First-principles data

Within r2SCAN meta-GGA, RuTaAs (F-43m, No. 216) is found to have a cell parameter a of 5.940 Å, a mass density of 11.31 g/cm3, a mean nearest-neighbour distance of 2.572 Å, a minimum distance from Ta to its nearest neighbors of 2.572 Å and a longest Ta–X distance (X = first-shell neighbor) of 2.572 Å. AlGa2BP4 (I-42m, No. 121) was studied in r2SCAN meta-GGA, where its average electronic part of the relative permittivity equals 9.237 and its mean long-wavelength refractive index equals 3.039. Within DFT (PBEsol), YRuZn (P-6m2) is found to have an enthalpy of formation of -0.22 eV atom⁻¹. Within DFT (PBEsol), Sn3AuBa (I4mm, No. 107) is found to have an atomic volume of 27.8 A^3/atom. Measurements on Sn3AuBa (I4mm) find a volume of 27.75 Å³/atom (293 K, diffraction). Within MACE-MPA-0 (machine-learned potential), SnPd2Ca2 (Immm, No. 71) is found to have a bulk modulus B0 of 56 GPa. Within N12, NiCo2Al (P4/mmm, No. 123) is found to have an atomic volume of 11.0 A^3/atom. SnHgLi2SSe3 (Cm, No. 8) was studied in r2SCAN meta-GGA, where its calculated smallest valence-to-conduction band gap at the same k-point equals 1.336 eV. Within PET-OMat-S (machine-learned potential), Sr5Mg (P4/mmm) is found to have an enthalpy of formation of -0.01 eV atom⁻¹.